First-principles data

| compound | case | theory | computed maximum gap around the Fermi energy [eV] | computed gap between the highest occupied and lowest unoccupied levels [eV] | experimental value |
|---|---|---|---|---|---|
| rhombohedral BaTiO$_{3}$ | Pb$_{\mathrm{Ti}}$, 1 of 7 replaced | DFT-r2SCAN | 2.732 | 2.732 | undoped BaTiO3 (perovskite, P4mm): band gap 3.3 eV (approximate) |
| zircon-type YVO$_{4}$ | Nb$_{\mathrm{V}}$, 1 of 6 replaced | DFT-HSE06 | 4.567 | 4.567 | undoped YVO4 (zircon, I41/amd): band gap 3.8 eV (single crystal, optical absorption and reflectance) |